Calculations on Na₅Co₂H₁₃ (sodium cobalt hydride) (Amm2) with DFT (PBE) yield an E_f of -0.18 eV per atom.
Calculations on Y2FeScO6 (R3) with r2SCAN+U yield an E_f of -3.35 eV per atom.
With DFT (PBE), we obtain for β-ditantalum nitride (non-spin-polarized) an E_f of -0.91 eV per atom. Measurements on Ta2N (P-31m) find a formation enthalpy of -270.7 kJ/mol, or -0.9352 eV/atom (298.15 K, combustion bomb calorimetry).
With r2SCAN+rVV10, we obtain for LaBeCl₅ (lanthanum beryllium chloride) (C2/c) an E_f of -2.30 eV per atom.
Calculations on gamma-lithium thiophosphate with r2SCAN+rVV10 yield an E_f of -1.08 eV per atom.
Calculations on Hf₄SnI₄ (hafnium tin iodide) (Ibam) with r2SCAN+rVV10 yield an E_f of -0.37 eV per atom.
With r2SCAN+rVV10, we obtain for stannite CuZn₂InSe₄ an E_f of -0.68 eV per atom.
Calculations on Ba3TaSb2As3 (P63/mcm) with r2SCAN meta-GGA yield an E_f of -0.98 eV per atom.